{"compound": "orthorhombic SnAu2BaSe4", "space_group": "I222, No. 23", "method": "r2SCAN+rVV10", "volume [Å³ per atom]": 28.8}
{"compound": "hexagonal TlGd3B4", "space_group": "P-6m2, No. 187", "method": "r²SCAN", "volume [Å³ per atom]": 16.1}
{"compound": "trigonal VTi3S4", "space_group": "P-3m1, No. 164", "method": "r2SCAN+D4", "volume [Å³ per atom]": 15.0}
{"compound": "orthorhombic Be3Ti3ZrSi3", "space_group": "Amm2, No. 38", "method": "r²SCAN", "volume [Å³ per atom]": 13.7}
{"compound": "trigonal Sc3Zn6Li5S13", "space_group": "P3m1, No. 156", "method": "r²SCAN", "volume [Å³ per atom]": 18.3}
{"compound": "monoclinic CuLa2CsSe6", "space_group": "C2/m, No. 12", "method": "r²SCAN", "volume [Å³ per atom]": 30.3}
{"compound": "cubic Cs2CuIrC6N6", "space_group": "Fm-3m, No. 225", "method": "r2SCAN+rVV10", "volume [Å³ per atom]": 18.9}
{"compound": "cubic AgMg2La", "space_group": "Fm-3m, No. 225", "method": "r²SCAN", "volume [Å³ per atom]": 23.8}
{"compound": "monoclinic Mn2Cd3Mg3Te8", "space_group": "P21/m, No. 11", "method": "r2SCAN+rVV10", "volume [Å³ per atom]": 33.6}
{"compound": "tetragonal GaNbZr", "space_group": "I4/mmm, No. 139", "system": "NM calculation", "method": "r²SCAN", "volume [Å³ per atom]": 18.9}
{"compound": "ScNi2", "space_group": "Fd-3m", "experiment": "volume = 13.72 Å³/atom (diffraction)", "method": "r²SCAN", "volume [Å³ per atom]": 13.4}
{"compound": "rhombohedral TiP2O6", "space_group": "R-3, No. 148", "method": "r2SCAN+rVV10", "volume [Å³ per atom]": 12.8}